Simulation summary

Q: What does DFT-HSE06 give for tetragonal zinc arsenide (Zn3As2) in P4_2/nmc, tetragonal?
A: The theoretical minimum vertical gap between the valence and conduction bands is 0.31 eV, the mass density is 5.59 g cm⁻³ and the formation energy ΔEcp relative to the most competing phases is 38 meV atom⁻¹.
When Zn3As2 (I41/acd) is measured, the band gap is 1.0 eV. When Zn3As2 (α, tetragonal) is measured, the density is 5.66 g/cm³.

Task: estimate the DFT-r2SCAN result for tetragonal ordered Sr0.5Ca0.5F2 in I4_1/amd, tetragonal.
Answer: theoretical minimum vertical gap between the valence and conduction bands 7.75 eV